crystal	symmetry	case	method	remark	result	measured
V2Mo	-	(110) film, about 11 Å thick, with Nb for the outermost V	HSE12s	-	E_vac − E_F 4.87 eV	-
F6KMn2Rb	I-42m, No. 121	-	DFT (PBEsol)	not the ground state	magnetization M 1.00 μ_B/atom	-
CaRu4Sn6	I-42m, No. 121	(001) facet, 4.9 Å film	DFT (r2SCAN)	doubtful	density of states within about 0.2 eV of the Fermi energy 0.972 states/eV per atom	-
C2Nb3Ta	Pmn21, No. 31	(010) facet, 10.9 Å film	SG4	doubtful: it includes the strain energy of another functional's geometry	surface energy per unit area 3.56 J/m2	-
AgCuGa	P-6m2, No. 187	neutral Ag on the Cu site (AgCu), 36-atom cell, from the pure elements	DFT (r2SCAN)	-	E_f 0.09 eV	-
Au2Ta3	I4/mmm, No. 139	(001) facet, 22.8 Å film	DFT (r2SCAN)	-	density of states within about 0.2 eV of the Fermi energy 0.690 states/eV per atom	-
C3Mo2SiTi6	C2, No. 5	neutral Si on the C site (SiC) (next to 1 Mo and 5 Ti), 24-atom cell	DFT (PBEsol)	-	density of states within about 0.4 eV of the Fermi energy 0.698 states/eV per atom	-
Ag2AsS4Tl	I222, No. 23	(010) facet, 10.1 Å film	HISS	-	calculated band gap 2.44 eV	-
As2LaPd2Sr	P-3m1, No. 164	-	SevenNet-0 (machine-learned potential)	-	volume 23.4 Å3/atom	-
AuCl2K	C2/m, No. 12	-	WC	doubtful	directionally averaged hole effective mass (harmonic mean) 1.992 m_e	-
MnMoV2	P4/mmm, No. 123	-	DFT (r2SCAN)	-	volume 13.1 Å3/atom	-
Sr3CaFe4O12	Amm2	K substituting for Sr (site 3 of 3), 1 in 6	DFT (PBEsol)	-	substitution energy 4.09 eV	-
KN2Ta	I-42d, No. 122	(110) facet, 4.1 Å film	SCAN+rVV10	-	calculated direct gap E_g,dir 1.293 eV	bulk KN2Ta (Pbca): band gap = 2.5 eV (powder, diffuse reflectance)
Al2GeLa8	C2/m, No. 12	-	DFT (r2SCAN)	-	heat of formation -0.34 eV atom⁻¹	-
Mg15Y	P-6m2, No. 187	-	DFT (LDA)	-	density of states within about 0.4 eV of the Fermi energy 0.505 states/eV per atom	-
PtSe3TeTi	P3m1, No. 156	In replacing Pt (InPt), 1 in 4	r2SCAN+D3(BJ)	-	lattice parameter a 3.715 Å; c-axis length 11.89 Å; mean dopant-site bond length (CN = 6) 2.780 Å; relative change in mean atomic volume 3.178 %	-